crystal	space group	experiment	method	remark	ε(0)
monoclinic BaSr5S6	No. 12	-	r2SCAN and r2SCAN+rVV10	-	10.8
monoclinic CrTiVSe4	No. 8	-	r2SCAN and PBEsol+U	-	17.1
monoclinic SrMnOSe	No. 11	-	r2SCAN and HSE06	-	8.5
triclinic CoMnP2O7	No. 1	-	r2SCAN+U and HSE06	-	9.3
KSbP2Se6	P21	-	r2SCAN and r2SCAN+rVV10	-	11.9
rhombohedral Mg2FeSbO6	No. 146	-	r2SCAN+U and HSE06	-	12.9
tetragonal BaCaMn2O5	No. 123	-	r2SCAN+U and HSE06	-	17.0
triclinic Fe2B2O5 (iron pyroborate)	No. 2	-	r2SCAN+U and HSE06	-	8.7
KSe3	C2	-	r2SCAN and r2SCAN+rVV10	-	12.4
triclinic Ag3InF8	No. 1	-	PBEsol+U	-	5.7
tetragonal Zn4O3S	No. 121	-	DFT (r2SCAN)	-	9.8
LaRuF6	Fm-3m	-	r2SCAN and HSE06	has imaginary modes	5.1
monoclinic Sr3TiMo2O9	No. 5	-	r2SCAN+U and PBEsol+U	-	41.2
TlFeF3	Cmmm	-	r2SCAN+U and HSE06	-	19.4
Zr3TiS8	R-3m	-	r2SCAN and r2SCAN+rVV10	-	58.3
Sr2ZnSbP	Cmc21	-	r2SCAN and r2SCAN+rVV10	-	15.7
orthorhombic MgNiSiO4	No. 62	static permittivity = 6.61 (olivine, ceramic, microwave frequency, 91.1% dense, Hakki-Coleman resonator)	r2SCAN+U and HSE06	-	7.0
PbAl2O4	Ama2	-	DFT (r2SCAN)	-	15.7
Sr3MoO6	R-3	-	DFT (r2SCAN)	-	14.7
orthorhombic ZnP2 (zinc diphosphide)	No. 33	ZnP2 (P21/c): static permittivity = 9.3 (along c)	DFT (r2SCAN)	-	9.9
BaMgTaN3	Cmcm	-	DFT (r2SCAN)	-	25.4
orthorhombic BaCaMgSb2	No. 36	-	r2SCAN and r2SCAN+rVV10	-	16.6
orthorhombic InPO4 (indium phosphate)	No. 62	-	DFT (r2SCAN)	-	8.9
monoclinic Ca(NH3)(H5BN)2	No. 14	-	r2SCAN and r2SCAN+rVV10	-	5.6